formula; space group; system; method; result; expt.
L11 CoPt; -; -; EAM (force field); "G_H 67.27 GPa; Young's modulus E in the Hill approximation 184.2 GPa; E − E(P4/mmm) 41.17 meV per atom; Hill-averaged Poisson ratio 0.369; aggregate compressional wave velocity V_P 4.453 km/s; transverse elastic wave velocity in the polycrystal 2.029 km/s"; CoPt (phase not stated): Young's modulus = 196.13 GPa (tempered after quenching, partly ordered)
niobium carbide NbC; P-6m2; -; PBE; mean atomic volume 11.6 Å³/atom; NbC (Fm-3m): volume = 11.16 Å³/atom (diffraction)
tin silicide Sn7Si; Cm; -1.5% (001) biaxial strain; PET-MAD-S 1.6 (machine-learned potential); mean atomic volume 32.8 Å³/atom; -
In2Ga3Sb2As3; Imm2; -; PBE; mean atomic volume 28.6 Å³/atom; -
rhombohedral Ba2BiTaO6; -; -; PBE; mean atomic volume 16.2 Å³/atom; -
SbTe; P-3m1; -; r2SCAN+rVV10; mean atomic volume 32.3 Å³/atom; -
mercury zinc sulfide HgZn3S4; Pm; +2% (010) biaxial strain; PET-OMAD-S (machine-learned potential); mean atomic volume 21.1 Å³/atom; -
InGa2PBi2; I-4m2; +1.5% (001) biaxial strain; rev-vdW-DF2; average DOS within approximately ±0.2 eV of the Fermi level 0.154 states/eV per atom; -